DFT results

crystal & space group & system & theory & remark & result & measured \\
\hline
Ir₂CoZn(1 0 0) surface & I4̄m2 & slab thickness = 3.7 Å & PBEsol+DMFT & - & largest persistent d-electron local moment in the paramagnet 0.875 μB; max. instantaneous d moment 1.651 μB; quasiparticle mass enhancement 1.824 & - \\
MnGaAl & Amm2 & - & PBEsol & - & polycrystalline longitudinal elastic wave velocity vl 6.279 km/s; aggregate shear-wave velocity VS 3.745 km/s; Debye temperature derived from elastic moduli 496.1 K & - \\
C-type Lu₂Si₂O₇ & - & lanthanum on the lutetium site (La_Lu), site fraction 1/6 & r²SCAN & - & energy of substitution 0.2 eV & - \\
Rb₇Au₅O₂ & Immm & fluorine on the oxygen site (F_O), site fraction 1/4 & HSE06 & doubtful: it includes the strain energy of another functional's geometry & energy of substitution -1.4 eV & - \\
SrCaTe₄ & P4/nbm & - & SevenNet-0 (machine-learned potential) & - & elastic stiffness coefficient c44 13.06 GPa; Poisson's ratio (Hill) 0.376 & - \\
15R-SiC & - & tungsten on the silicon site (W_Si) (site 4 of 5), site fraction 1/35 & optB86b-vdW & - & net spin magnetization integrated over the cell 2.002 μB; largest local spin magnetic moment μ_spin 1.325 μB & - \\
RhAg₈(0 0 1) surface & I4/mmm & slab thickness = 4.1 Å & r²SCAN & - & average distance from each atom to its closest neighbor 2.766 Å; film thickness (nucleus to nucleus) 2.155 Å; smallest interatomic separation 2.732 Å & - \\
TaV₂Ge₆(0 0 1) surface & C222 & slab thickness = 13.2 Å & r²SCAN & - & net magnetic moment μ 0.3 μ_B/atom & - \\
Ti₃Ta(1 0 0) surface & Imm2 & slab thickness = 8.4 Å & SOGGA & - & DOS near EF (about ±0.2 eV) 1.559 states/eV per atom & - \\
RuIr₃Co₃ & P6₃/m & iron on the ruthenium site (Fe_Ru), site fraction 1/4 & HSE06 & doubtful & net spin magnetization integrated over the cell 38.89 μB & - \\
Ga₃AlPAs₃(112̄0) surface & P3m1 & slab thickness = 9.9 Å & HISS+SOC & - & calculated band gap 2.2 eV & - \\
MgCd₃Te₂Se₂ & Cmm2 & - & PBEsol & - & CBM effective mass 0.09 m0 & - \\
Rb3RhCl5F & Cm & - & rev-vdW-DF2 & doubtful: it includes the strain energy of another functional's geometry & formation enthalpy -1.7 eV per atom & - \\
MgCd5Te6 & P2 & neutral Mg interstitial, 24-atom cell & LDA & - & largest local spin magnetic moment μ_spin 0.000 μB & - \\
Ta₂W₂VC₅(1 1 0) surface & I4/mmm & slab thickness = 6.5 Å & HISS & - & calculated band gap 0.0 eV & - \\
Au₃Ag₃Al₂ & P6̄2m & copper on the gold site (Cu_Au), site fraction 1/9 & r²SCAN & - & DOS near EF (about ±0.4 eV) 0.203 states/eV per atom & - \\
SrBiF₅ & C2/c & - & PBEsol & - & calculated band gap 4.5 eV & - \\
Ag₂AuGaF₆(0 1 0) surface & C2/m & slab thickness = 4.3 Å & WC & - & EA 4.4 eV & - \\
CoSn₄(1 0 1) surface & P4/nbm & slab thickness = 8.3 Å & r2SCAN+rVV10 & - & DOS near EF (about ±0.2 eV) 0.536 states/eV per atom & - \\
Sr2CaLaIr & P4/mmm & neutral Sr vacancy, 30-atom cell, from the pure elements & MS-PBEl & doubtful: it includes the strain energy of another functional's geometry & defect formation energy 1.3 eV & - \\
Ni₃Sb & Pm3̄m & - & MACE-MPA-0 (machine-learned potential) & - & formation enthalpy -0.1 eV per atom & Ni3Sb (δ, Pmmn): formation enthalpy -75.3 kJ/mol \\
Tl2HgBr4 & C2/m & - & HSE06 & - & volume 37 Å³ per atom & - \\
BaZn₂Sb₂(112̄0) surface & P3̄m1 & slab thickness = 4.5 Å & PBEsol & - & EA 2.9 eV & - \\
NiPSe₃ & C2/m & - & r2SCAN+rVV10 & not the ground state & a 6.143 Å; cell length b 10.64 Å; c lattice constant 6.913 Å & a = 6.13, b = 10.617, c = 6.868 Å (295 K, powder X-ray diffraction, on the paper's own axes) \\